{"compound": "AlBP₂", "space_group": "Pmma", "method": "DFT-LDA", "E_form [eV/atom]": 0.2}
{"compound": "Ga₇BAs₈", "space_group": "Pm", "method": "MACE-MPA-0 (machine-learned potential)", "E_form [eV/atom]": -0.2}
{"compound": "RuIr₃O₈", "space_group": "R3̄", "method": "SevenNet-0 (machine-learned potential)", "E_form [eV/atom]": -0.8}
{"compound": "Co₄GeSi₃", "space_group": "P2₁", "method": "PET-OMat-S (machine-learned potential)", "E_form [eV/atom]": -0.5}
{"compound": "BaMg₃Al₂Nb₂O₁₂", "space_group": "I4mm", "method": "r²SCAN", "E_form [eV/atom]": -2.8}
{"compound": "PdCoSi2", "space_group": "P4mm", "method": "GGA-PBEsol", "E_form [eV/atom]": -0.5}
{"compound": "AsCuS₂", "space_group": "P3m1", "method": "GGA-PBEsol", "E_form [eV/atom]": -0.2}
{"compound": "SnSi₄C₅", "space_group": "I4̄", "method": "SevenNet-l3i5 (machine-learned potential)", "E_form [eV/atom]": 0.0}
{"compound": "NiCuAl₃", "space_group": "P3̄m1", "method": "SevenNet-l3i5 (machine-learned potential)", "E_form [eV/atom]": -0.4}
{"compound": "TiSnTe₄", "space_group": "Imma", "method": "r²SCAN", "remark": "doubtful: it includes the strain energy of another functional's geometry", "E_form [eV/atom]": -0.4}
{"compound": "Sn₄S₃Se", "space_group": "C2/m", "method": "SevenNet-l3i5 (machine-learned potential)", "E_form [eV/atom]": -0.4}
{"compound": "HfCoB₂", "space_group": "I4̄m2", "method": "r²SCAN", "remark": "doubtful: it includes the strain energy of another functional's geometry", "E_form [eV/atom]": -0.4}
{"compound": "Ta₂Mo₂Ge₃Si₅", "space_group": "Amm2", "method": "SCAN", "remark": "doubtful: it includes the strain energy of another functional's geometry", "E_form [eV/atom]": -0.3}
{"compound": "TiNbCo6", "space_group": "P63/mmc", "method": "GGA-PBE", "E_form [eV/atom]": -0.2}
{"compound": "LaZn", "space_group": "Pm-3m", "observed": "formation enthalpy = -60 kJ/mol (give or take 0.053, at 298 K, by solution calorimetry in tin)", "method": "GGA-PBEsol", "E_form [eV/atom]": -0.3}
{"compound": "Zn₄S₃Se", "space_group": "Pm", "method": "PET-OMat-S (machine-learned potential)", "E_form [eV/atom]": -0.8}
{"compound": "Ga₃SbN₄", "space_group": "P3m1", "method": "DFT-LDA", "remark": "doubtful: it includes the strain energy of another functional's geometry", "E_form [eV/atom]": -0.3}
{"compound": "Zr₃NbO₈", "space_group": "Pmmm", "method": "GGA-PBEsol", "E_form [eV/atom]": -3.2}
{"compound": "PbCaNbSnO₆", "space_group": "F4̄3m", "method": "GGA-PBEsol", "E_form [eV/atom]": -2.1}
{"compound": "ZrTiN₂", "space_group": "P4/mmm", "method": "GGA-PBE", "remark": "doubtful: it includes the strain energy of another functional's geometry", "E_form [eV/atom]": -1.7}
{"compound": "BeCd₂ZnSe₄", "space_group": "Pmm2", "method": "GGA-PBEsol", "E_form [eV/atom]": -0.6}
{"compound": "cubic perovskite strontium hafnium oxide", "observed": "SrHfO3 (Pnma): formation enthalpy = -426.26 kcal/mol (298 K)", "method": "LAK", "E_form [eV/atom]": -3.7}
{"compound": "GeSi₂C₃", "space_group": "I4̄m2", "method": "PET-OMat-S (machine-learned potential)", "E_form [eV/atom]": 0.0}
{"compound": "CrGe2Se3", "space_group": "Immm", "method": "r²SCAN", "remark": "doubtful: it includes the strain energy of another functional's geometry", "E_form [eV/atom]": -0.3}